DFT-PBEsol gives Ni$_2$GeSi in Pmc2$_1$, orthorhombic (biaxially strained by +1.5% in the (001) plane) a mean atomic volume of 12.7 A^3/atom.
DFT (LDA) predicts that InGaSSe in P$\bar{6}$m2, hexagonal has a mean atomic volume of 24.2 A^3/atom.
As measured, HAlO2 (Pnma) has a volume of 7.37 Å³/atom (diffraction). DFT-PBE gives diaspore (HAlO2) in Pnma a mean atomic volume of 7.6 A^3/atom.
Experimentally, GeS (Pnma) has a volume of 20.54 Å³/atom (diffraction). WC gives cubic GeS in Fm$\bar{3}$m, cubic a mean atomic volume of 19.1 A^3/atom.
PET-OMat-S (machine-learned potential) predicts that Na$_2$Zn$_2$CSe in P4mm, tetragonal (under uniaxial strain of -2.4% in the [001] direction) has a mean atomic volume of 17.9 A^3/atom.
DFT-PBE gives CdZn$_2$S$_3$ (cadmium zinc sulfide) in P3m1, trigonal a mean atomic volume of 22.0 A^3/atom.
DFT-PBEsol gives TiPt$_7$Si$_5$Ge$_3$ in Pm, monoclinic a mean atomic volume of 15.4 A^3/atom.
Experiment gives unstrained Cu2O (Pn-3m) a volume of 12.97 Å³/atom (diffraction). LDA+U predicts that Cu$_2$O (copper oxide) in Pn$\bar{3}$m, cubic (under uniaxial strain of -0.75% in the [001] direction) has a mean atomic volume of 12.3 A^3/atom.
optB88-vdW predicts that InGaAl2Se6 in R3, #146 (ε_biax = +1.2% in the (0001) plane) has a mean atomic volume of 23.4 A^3/atom.
rigid-ion Morse (force field) gives BaSc$_2$SnO$_6$ (barium scandium tin oxide) in R32, rhombohedral (under 16 GPa pressure) a mean atomic volume of 12.1 A^3/atom.
DFT-PBE gives Ga$_5$AlAs$_6$ (gallium aluminum arsenide) in Cm, monoclinic (biaxially strained by +1% in the (001) plane) a mean atomic volume of 24.2 A^3/atom.
PET-OMAD-S+D3(BJ) (machine-learned potential) gives BaAl$_2$TiO$_6$ (barium aluminum titanium oxide) in R32, rhombohedral (under 4.5 GPa pressure) a mean atomic volume of 10.2 A^3/atom.
When Bi2Se3 (R-3m) is measured, the volume is 28.38 Å³/atom (diffraction). PBE+D3 predicts that rhombohedral Bi2Se3 in R-3m has a mean atomic volume of 29.1 A^3/atom.
rev-vdW-DF2 gives SrN$_2$ (strontium nitride) in I4/mmm, tetragonal a mean atomic volume of 15.3 A^3/atom.
DFT-PBEsol gives KBaZrNbO$_6$ in F$\bar{4}$3m, cubic a mean atomic volume of 13.7 A^3/atom.
PBE+D3(BJ) gives KCuH$_2$S$_2$ in P$\bar{4}$m2, tetragonal (under 8 GPa pressure) a mean atomic volume of 13.9 A^3/atom.
PET-OMAD-S (machine-learned potential) predicts that MgB (magnesium boride) in P6$_3$/mmc, hexagonal has a mean atomic volume of 12.8 A^3/atom.
DFT-r2SCAN gives PtMnSi (platinum manganese silicide) in F$\bar{4}$3m, cubic a mean atomic volume of 16.5 A^3/atom.
CHGNet 0.3.0 (machine-learned potential) gives TiCo$_6$Ge$_3$Si$_3$ in P3m1, trigonal (biaxially strained by -1% in the (0001) plane) a mean atomic volume of 12.3 A^3/atom.
DFT-PBE gives GaAlO$_3$ (gallium aluminum oxide) in R32, rhombohedral (under uniaxial strain of +3.6% in the [0001] direction) a mean atomic volume of 9.6 A^3/atom.
DFT-r2SCAN gives Nb3AlC2 in P63/mmc (+2% biaxial strain in the (0001) plane) a mean atomic volume of 13.8 A^3/atom.
In experiments on CaAl2Ge2 (P-3m1), the volume is 21.68 Å³/atom (293 K, diffraction). PET-OMAD-S (machine-learned potential) gives CaAl$_2$Ge$_2$ (calcium aluminum germanide) in P$\bar{3}$m1, trigonal a mean atomic volume of 21.2 A^3/atom.
DFT-PBEsol predicts that the Ta-Mo-Hg compound Ta$_2$MoHg in Fm$\bar{3}$m, cubic (under 8 GPa pressure) has a mean atomic volume of 16.9 A^3/atom.
Experiment gives unstrained NiFe (P4/mmm) a volume of 11.49 Å³/atom (diffraction). DFT-PBE predicts that NiFe in Cm (+2% biaxial strain in the (001) plane) has a mean atomic volume of 11.5 A^3/atom.